DFT results

rhombohedral Al$_{4}$AsGa$_{3}$P$_{6}$ (R3m, rhombohedral); r²SCAN; energy of formation: -0.64 eV per atom
RuSe2 (P42/mnm); r²SCAN; volume: 20.3 Å³ per atom [expt.: RuSe2 (Pa-3): volume 17.42 Å³/atom (diffraction)]